Calculated properties

Ga2Si2O7 in P21/c, Al substituting for Ga (Al_Ga), 1 out of 8 by HSE06 → lattice parameter along the a axis 4.745 Å, length of lattice vector b 9.411 Å, c 5.537 Å, average nearest-neighbor distance at the 5-coordinate dopant site 1.873 Å, relative change in volume per atom -0.655 %
SnCrO2 in R-3m, N substituting for O (N_O), 1 out of 14 by r2SCAN → lattice parameter along the a axis 3.054 Å, c 19.49 Å, average nearest-neighbor distance at the 3-coordinate dopant site 1.986 Å, relative change in volume per atom -0.959 %
TiHf2Se3Te3 in P3m1, Bi substituting for Te (Bi_Te) (site 1 of 3), 1 out of 12 by r2SCAN+D3(BJ) → lattice parameter along the a axis 3.767 Å, c 19.62 Å, average nearest-neighbor distance at the 3-coordinate dopant site 3.041 Å, relative change in volume per atom -0.306 %
Cr3B4 in Immm by PBEsol → lattice parameter along the a axis 2.888 Å, length of lattice vector b 2.923 Å, c 12.94 Å, ρ_calc 6.059 g cm⁻³, average distance from each atom to its closest neighbor 1.914 Å, Cr–neighbour distance averaged over the 7 closest atoms 2.174 Å [experiment: a = 2.952, b = 2.986, c = 13.02 Å (diffraction, on the paper's own axes), density = 5.76 g/cm³ (orthorhombic)]
orthorhombic SnPd2 by PBEsol → lattice parameter along the a axis 5.637 Å, length of lattice vector b 4.315 Å, c 8.108 Å [experiment: a = 5.662 Å (X-ray diffraction, on the paper's own axes)]
Al2CO in P-4m2, Ge substituting for C, 1 in 8 by r2SCAN → lattice parameter along the a axis 3.357 Å, c 4.119 Å, average nearest-neighbor distance at the 4-coordinate dopant site 2.267 Å, relative change in volume per atom 4.625 %
purple plague (AuAl2) in Fm-3m, Cd substituting for Au, 1 in 8 by r2SCAN → lattice parameter along the a axis 6.034 Å, average nearest-neighbor distance at the 8-coordinate dopant site 2.702 Å, relative change in volume per atom 1.408 %
W2Ta2S7Se in Cm, P substituting for S (P_S) (site 7 of 7), 1 out of 21 by r2SCAN+D3(BJ) → lattice parameter along the a axis 15.46 Å, length of lattice vector b 3.265 Å, c 11.32 Å, average nearest-neighbor distance at the 3-coordinate dopant site 2.417 Å, relative change in volume per atom -0.158 %
Fe4Mn3 in R3m, Cr substituting for Fe (Cr_Fe) (site 3 of 4), doped with 6.25% chromium by r2SCAN (remark: not the ground state; doubtful) → lattice parameter along the a axis 2.659 Å, c 45.66 Å, average nearest-neighbor distance at the 12-coordinate dopant site 2.675 Å, relative change in volume per atom 4.068 %
Cr3CN in Cmcm, P substituting for N (P_N), 1 out of 6 by r2SCAN → lattice parameter along the a axis 2.805 Å, length of lattice vector b 9.370 Å, c 6.886 Å, average nearest-neighbor distance at the 6-coordinate dopant site 2.172 Å, relative change in volume per atom 4.217 %
AuWTa, film, in (100) orientation,, approximately 8 Å thick by PBEsol → lattice parameter along the a axis 3.290 Å, length of lattice vector b 9.210 Å, average distance from each atom to its closest neighbor 2.707 Å, vertical height h between the lowest and highest atoms 6.925 Å
Pd16ON31 in R3 by r2SCAN → lattice parameter along the a axis 14.16 Å, c 8.679 Å
PbO2 in Pnma, Sn substituting for Pb, 1 in 8 by r2SCAN → lattice parameter along the a axis 8.062 Å, length of lattice vector b 3.488 Å, c 5.596 Å, average nearest-neighbor distance at the 7-coordinate dopant site 2.169 Å, relative change in volume per atom -1.607 %
Magnéli phase Ti6O11 in P-1 by r2SCAN → lattice parameter along the a axis 5.557 Å, length of lattice vector b 7.114 Å, c 9.722 Å [experiment: a = 5.552 Å (X-ray diffraction, on the paper's own axes)]
AlFeSi in I4mm, Pb substituting for Al (Pb_Al), 1 out of 9 by PBEsol → lattice parameter along the a axis 3.066 Å, c 8.012 Å, average nearest-neighbor distance at the 10-coordinate dopant site 2.695 Å, relative change in volume per atom 4.756 %
CrNa3Cl6 in P-31c, Se substituting for Cl (Se_Cl), 1 out of 24 by r2SCAN (remark: doubtful) → lattice parameter along the a axis 6.814 Å, c 12.12 Å, average nearest-neighbor distance at the doped site 2.411 Å, relative change in volume per atom 0.973 %
SnHfSr2O6 in P21/c, Nb substituting for Hf (Nb_Hf), 1 out of 4 by r2SCAN → lattice parameter along the a axis 5.736 Å, length of lattice vector b 5.754 Å, c 9.957 Å, average nearest-neighbor distance at the 6-coordinate dopant site 2.061 Å, relative change in volume per atom -0.267 %
magnesium telluride in F-43m, Au substituting for Mg (Au_Mg), 1 out of 27 by r2SCAN → lattice parameter along the a axis 6.460 Å, average nearest-neighbor distance at the 4-coordinate dopant site 2.766 Å, relative change in volume per atom -0.285 %
PdSi3P2 in P1 by r2SCAN → lattice parameter along the a axis 4.849 Å, length of lattice vector b 5.545 Å, c 8.099 Å, ρ_calc 4.066 g cm⁻³, average distance from each atom to its closest neighbor 2.289 Å, Si–neighbour distance averaged over the 4 closest atoms 2.339 Å
TaFe4Rh in F-43m, Ni substituting for Fe, 1 in 16 by PBEsol → lattice parameter along the a axis 6.616 Å, average nearest-neighbor distance at the 6-coordinate dopant site 2.368 Å, relative change in volume per atom -0.245 %
AlGa3La in I4mm by r2SCAN → lattice parameter along the a axis 4.518 Å, c 10.14 Å
Co3Fe2 in P-6m2 by PBEsol (remark: doubtful) → lattice parameter along the a axis 2.447 Å, c 19.61 Å
pilsenite (Bi4Te3) in R-3m by r2SCAN → lattice parameter along the a axis 4.470 Å, c 43.63 Å [experiment: a = 4.447 Å (powder XRD)]
B2 cobalt aluminide in Pm-3m, Rh substituting for Co (Rh_Co), 1 out of 16 by r2SCAN → lattice parameter along the a axis 2.833 Å, average nearest-neighbor distance at the 8-coordinate dopant site 2.495 Å, relative change in volume per atom 1.261 %